Q: What does PBEsol give for Pb2CdSnTe4 [P2/m]?
A: The bulk modulus K is 47 GPa.

Q: What does SevenNet-l3i5 (machine-learned potential) give for YLa2Sb3O8I2 [I4mm]?
A: The E_form is -2.2 eV/atom.

Q: What does PBEsol+DMFT give for MnAgO2 [C2/m] (remark: not the ground state)?
A: The largest long-lived d-shell local moment in the paramagnetic state is 3.902 μ_B and the highest instantaneous on-site magnetic moment of the d electrons is 3.979 μ_B.

Q: What does rSCAN give for the (11-20) facet of Pb5STe4 [R-3m] (6.7 Å thick film)?
A: The CBM depth below vacuum is 4.3 eV.

Task: estimate the LDA result for the (010) facet of PdPt4Zr [Cmcm] (5.9 Å thick film).
Answer: DOS within ~0.2 eV of E_F 0.801 states/eV per atom

Task: estimate the AM05 result for neutral palladium on the nickel site (Pd_Ni) in a sheet of NiPdTaTe3 (supercell size: 36 atoms).
Answer: work function φ 4.4 eV

Q: What does TM give for neutral indium on the gallium site (In_Ga) (site 2 of 3) in Ga5InP6 [Pmm2] (24-atom simulation cell, with respect to the elemental phases) (remark: doubtful: it includes the strain energy of another functional's geometry)?
A: The E_f is 0.5 eV.

Task: estimate the LDA result for a (110) film of CuCo2Ti3 (thickness ≈ 8 Å).
Answer: calculated bandgap 0.0 eV

Q: What does r²SCAN give for a gallium-for-tin substitution (Ga_Sn) in a sheet of SnInTe (on 1 of 8 sublattice sites)?
A: The a is 4.410 Å, the z_max − z_min of the atomic positions is 9.333 Å, the mean dopant–neighbour distance over the 4 closest atoms is 2.638 Å and the per-atom area change ΔA/A_0 is -2.881 %.

Task: estimate the HSE06 result for N substituting for O (site 4 of 6) in Al4GeSiO10 [Amm2] (1 in 30).
Answer: a 9.297 Å, length of lattice vector b 3.538 Å, unit-cell edge length c 9.296 Å, mean dopant–neighbour distance over the 3 closest atoms 1.857 Å and atomic volume change ΔΩ/Ω_0 0.711 %

Q: What does LDA give for a tellurium-for-iodine substitution (Te_I) in KRbBrI [P4/mmm] (on 1 of 8 sublattice sites)?
A: The net magnetic moment of the simulation cell (spin only) is 1 μ_B and the max. atomic spin moment m_s is 0.784 μ_B.

Task: estimate the MACE-MPA-0 (machine-learned potential) result for Mo12AlTi [P2/m].
Answer: arithmetic mean of the Voigt and Reuss shear moduli 104.7 GPa, E_Hill 278.0 GPa, highest phonon frequency at q = 0 for the cell used in the calculation 303.0 1/cm, ΔE_mix vs. R-3m TiMo6 and R-3m AlMo6 -1.251 meV/atom, Hill-averaged Poisson ratio 0.328 and longitudinal sound speed in the polycrystalline material 6.630 km s⁻¹

Q: What does r2SCAN+SOC give for a cadmium-for-scandium substitution (Cd_Sc) (site 2 of 3) in AlSc3Y2N6 [C2] (on 1 of 9 sublattice sites)?
A: The energy of substitution is 5.8 eV.

Task: estimate the HSE06 result for a neutral interstitial copper atom (Cu_i) in Sn3VS6Se2 [Cm] (supercell size: 24 atoms).
Answer: calculated widest DOS gap near the Fermi level E_F 0.683 eV, calculated E_LUMO − E_HOMO 0.000 eV, net magnetic moment of the simulation cell (spin only) 3 μ_B and max. atomic spin moment m_s 1.762 μ_B

Q: What does SOGGA give for the (11-20) facet of NiCoTaSi3 [R3m] (9.6 Å thick film)?
A: The DOS within ~0.2 eV of E_F is 0.376 states/eV per atom.

Q: What does LDA give for neutral gallium on the indium site (Ga_In) in Ga3In2N5 [Imm2] (supercell size: 30 atoms)?
A: The calculated widest DOS gap near the Fermi level E_F is 0.647 eV and the calculated E_LUMO − E_HOMO is 0.647 eV.
In experiments on Ga3In2N5 (alloy, P63mc), the band gap is 2.05 eV (film, optical transmission).